According to r²SCAN+U, NiMn$_2$Cl$_6$ (P-1) has a volume per atom of 22 Å^3/atom. According to DFT (PBE), Ru$_4$OsIr$_3$ (Cmmm) has a volume per atom of 14 Å^3/atom. According to r2SCAN meta-GGA, Rb$_2$Ag(CN)$_2$ (P-1) has a volume per atom of 32 Å^3/atom. At the HSE06 hybrid DFT level, HfTi3O8 (P-4m2) shows a volume per atom of 12 Å^3/atom. According to r²SCAN+rVV10, La$_2$PI (R-3m) has a volume per atom of 31 Å^3/atom. At the r2SCAN meta-GGA level, LaNiSn (P2$_1$3) shows a volume per atom of 24 Å^3/atom. According to r2SCAN meta-GGA, PaUTi (P-6m2) has a volume per atom of 20 Å^3/atom. According to HSE06 hybrid DFT, TlHgO$_2$Cl (C2/m) has a volume per atom of 21 Å^3/atom. According to r2SCAN meta-GGA, Na$_3$AgS$_2$ (Ibam) has a volume per atom of 23 Å^3/atom. In experiments on it, the volume is 23.06 Å³/atom (diffraction). According to DFT (PBE), CrSeBr (P3m1) has a volume per atom of 27 Å^3/atom. According to DFT (PBE), NaYbAu$_2$ (Cmcm) has a volume per atom of 23 Å^3/atom. At the r²SCAN+rVV10 level, Hf$_2$S (dihafnium sulfide) (P6$_3$/mmc) (spin polarisation off) shows a volume per atom of 19 Å^3/atom. At the r²SCAN+rVV10 level, Ac$_2$BiAs (R-3m) shows a volume per atom of 37 Å^3/atom. At the r²SCAN+rVV10 level, DyB2O4I (#2) shows a volume per atom of 16 Å^3/atom. According to r²SCAN+rVV10, RbTi$_3$O$_5$N (Immm) has a volume per atom of 14 Å^3/atom. At the r2SCAN meta-GGA level, AgTiF$_5$ (Imma) shows a volume per atom of 17 Å^3/atom. At the DFT (PBE) level, YZrPd$_2$ (Fm-3m) shows a volume per atom of 20 Å^3/atom. At the r²SCAN+rVV10 level, Cs$_2$CaMgF$_6$ (Fm-3m) shows a volume per atom of 16 Å^3/atom. According to DFT (PBE), K$_2$CoS$_2$ (Ibam) has a volume per atom of 26 Å^3/atom. At the DFT (PBE) level, NaNbB$_4$ (P6/mmm) shows a volume per atom of 10 Å^3/atom. At the r²SCAN+D4 level, AgLaOS (P4/nmm) shows a volume per atom of 19 Å^3/atom. Experiment gives it a volume of 18.53 Å³/atom (diffraction). At the r2SCAN meta-GGA level, LaCrN$_2$ (P4/nmm) shows a volume per atom of 14 Å^3/atom. At the DFT (PBEsol) level, KNaAg$_2$(CO$_3$)$_2$ (Cm) shows a volume per atom of 14 Å^3/atom. At the DFT (PBE) level, NiRhAs (P4/nmm) shows a volume per atom of 13 Å^3/atom. Measurements on NiRhAs (P4/nmm) find a volume of 12.93 Å³/atom (diffraction).